Computed values

compound	symmetry	functional	cell volume per atom [Å³ per atom]	measured
V6Cr2Mo3In	Immm	SevenNet-l3i5 (machine-learned potential)	14	-
Pd8Si	I4/mmm	SOGGA	14	-
Ta2MnRu	P4/mmm	DFT (PBEsol)	15	-
LiPoSeS	F222	DFT (PBEsol)	23	-
Sr2CuO2ClI	I4mm	SevenNet-l3i5 (machine-learned potential)	23	-
CuCNSe	Cmc21	HSE06 hybrid DFT	20	-
Cd6ZnHg3Se2Te8	Pm	PET-MAD-S 1.6 (machine-learned potential)	33	-
Cd2SeS	Pmc21	Stillinger-Weber (force field)	26	-
PbGe2Se3	Cmcm	r2SCAN meta-GGA	25	-
NaSr4B3N6	Im-3m	HISS	15	volume = 15.48 Å³/atom (diffraction)
PbGa2O4	Fd-3m	r2SCAN meta-GGA	13	PbGa2O4 (P1): volume = 15.07 Å³/atom (diffraction)
Hf3Ti3Al2	Pmm2	PET-OMAD-S (machine-learned potential)	18	-